DFT results

CsMnCl3 (R-3m) by r²SCAN+U => volume 28.5 A^3/atom [observed: volume 27.94 Å³/atom (diffraction)]
Heusler Co2FeSi by r²SCAN => volume 11.0 A^3/atom
K2MnTe2 (Ibam) by r²SCAN => volume 36.4 A^3/atom [observed: volume 36.25 Å³/atom (diffraction)]
CuNi3O4 (I4/mmm, no. 139) by r²SCAN => volume 9.1 A^3/atom
YMnAsO (P4/nmm, no. 129) by r²SCAN+rVV10 => volume 16.9 A^3/atom
full-Heusler Co2MnGe by r²SCAN => volume 11.5 A^3/atom
calcite-type FeBO3 by r²SCAN+U => volume 9.0 A^3/atom [observed: volume 8.95 Å³/atom (diffraction)]
BaGaON (P21, no. 4), no spin by r²SCAN => volume 16.6 A^3/atom
CrO (P4/mmm) by r²SCAN => volume 12.2 A^3/atom
Co5Si2 (C2/m) by r²SCAN => volume 10.7 A^3/atom
YFe2B2 (I4/mmm, no. 139) by r²SCAN => volume 11.9 A^3/atom
CrVO3 (Cmcm, no. 63) by r²SCAN+U => volume 10.4 A^3/atom
SrMn2As2 (P-3m1, no. 164) by r²SCAN => volume 23.2 A^3/atom
MnNiZn (P4mm, no. 99) by r²SCAN => volume 12.7 A^3/atom
Heusler Co2MnSb (Fm-3m) by r²SCAN => volume 13.3 A^3/atom
Sr2Mn3FeAs4 (P3m1, no. 156) by PBE => volume 21.9 A^3/atom
BaLaFe2O5 (P4/mmm, no. 123) by r²SCAN => volume 13.4 A^3/atom
SrCo3O4 (I-42m) by r²SCAN => volume 12.2 A^3/atom
Sr2FeZn3As4 (P3m1, no. 156) by r²SCAN => volume 22.1 A^3/atom
Mn3O4 (I41/amd) by r²SCAN+U => volume 11.3 A^3/atom [observed: volume 11.22 Å³/atom (diffraction)]
Fe3AlO6 (R32, no. 155) by r²SCAN+U => volume 9.7 A^3/atom
TiP-type HfP (P63/mmc, no. 194) by r²SCAN => volume 18.0 A^3/atom
calcite-type AlBO3 by r²SCAN => volume 7.9 A^3/atom [observed: volume 7.91 Å³/atom (diffraction)]
YZnAsO (P63mc, no. 186) by r²SCAN => volume 17.7 A^3/atom
SrSiO3 (I-4, no. 82) by r²SCAN => volume 15.1 A^3/atom [observed: SrSiO3 (C2/c): volume 14.92 Å³/atom (293 K, diffraction)]
ZnPt(CN)4 (P42/mcm, no. 132) by r²SCAN => volume 19.3 A^3/atom
SrZn(CO3)2 (P-4n2, no. 118) by LDA => volume 12.7 A^3/atom
Cr3WO6 (R-3, no. 148) by r²SCAN+U => volume 10.2 A^3/atom
ZnTh(BO3)2 (P-4n2, no. 118) by LDA => volume 12.0 A^3/atom
MnCl (Pm-3m, no. 221) by r²SCANh => volume 17.0 A^3/atom
KMnCl2 (P4/mmm, no. 123) by r²SCAN+U => volume 26.9 A^3/atom
SrH2SiO4 (I-42d, no. 122) by r²SCAN => volume 10.6 A^3/atom